formula; space group; case; measured; functional; remark; result
Sn3Ge3Se5Te; P3m1; Pb_{Sn} (site 2 of 3), 1 of 9 replaced; -; r2SCANh; -; "calculated widest gap near the Fermi level 0.551 eV; calculated gap between filled and empty levels 0.551 eV"
Rb4HCl2Br; P2/m; neutral V_{Cl} (site 1 of 2), cell size N_atoms = 32; -; DFT-HSE06; doubtful: a hybrid seldom loses a moment, so this one has probably kept a false state from its start; "calculated widest gap near the Fermi level 3.022 eV; calculated gap between filled and empty levels 0.000 eV; net spin moment of the cell 0.000 μB; largest spin moment on one atom 0.000 μB"
Al4GaP3As2; Cm; neutral V_{As} (next to 3 Al and 1 Ga), cell size N_atoms = 30; -; DFT-HSE06; -; "calculated widest gap near the Fermi level 0.905 eV; calculated gap between filled and empty levels 0.414 eV; net spin moment of the cell 1 μB; largest spin moment on one atom 0.212 μB"
Ga4As3Sb; Pmm2; neutral Ga vacancy (next to 4 As), 32-atom cell; GaAs0.75Sb0.25 (alloy, F-43m): band gap = 1.08 eV (film, 300 K, photoemission); DFT-HSE06; doubtful; "calculated widest gap near the Fermi level 0.770 eV; net spin moment of the cell 0.471 μB; largest spin moment on one atom 0.041 μB"
Sb2S2Se; C2/m; As_{S} (3-fold site), 1 of 12 replaced; Sb2S2Se (alloy, Pnma): band gap = 1.42 eV (film, optical transmission); r2SCAN+rVV10; -; "calculated widest gap near the Fermi level 0.903 eV; calculated gap between filled and empty levels 0.000 eV"
Cs4TeHI; I4mm; neutral Te_{I}, cell size N_atoms = 35; -; DFT (LDA); -; "calculated widest gap near the Fermi level 2.148 eV; calculated gap between filled and empty levels 0.000 eV"
cesium sodium iron chloride; I4/mmm; S_{Cl}, 1 of 18 replaced; Cs2NaFeCl6 (Fm-3m): optical gap = 2.48 eV (at 90 K, by optical absorption, on a single crystal); DFT-PBEsol; -; "calculated widest gap near the Fermi level 0.430 eV; calculated gap between filled and empty levels 0.430 eV"
scandium orthovanadate; C2/c; Ag_{V}, 1 of 4 replaced; undoped ScVO4 (I41/amd): optical gap = 3.49 eV (77 K, lowest band of the luminescence excitation spectrum); DFT-HSE06; -; "calculated widest gap near the Fermi level 2.170 eV; calculated gap between filled and empty levels 2.170 eV"
Cd3HgS2Te2; R3m; I_{S} (next to 4 Cd), 1 of 8 replaced; -; DFT-HSE06; -; "calculated widest gap near the Fermi level 0.425 eV; calculated gap between filled and empty levels 0.000 eV"
Ga3Al3P5As; P2; Sn_{Al} (next to 1 As and 3 P), 1 of 6 replaced; -; MS0; -; "calculated widest gap near the Fermi level 1.851 eV; calculated gap between filled and empty levels 0.000 eV"
scheelite-type zirconium(IV) silicate; -; Sn_{Si}, 1 of 4 replaced; undoped ZrSiO4 (I41/amd): band gap = 7.1 eV (estimate from synchrotron-excited luminescence spectra); GW (G0W0 from r2SCAN); -; "calculated widest gap near the Fermi level 6.021 eV; calculated gap between filled and empty levels 6.021 eV"
HfCl2Br2; P2/c; S substituting for Br, 1 in 12; -; r2SCAN+D3(BJ); -; calculated widest gap near the Fermi level 2.171 eV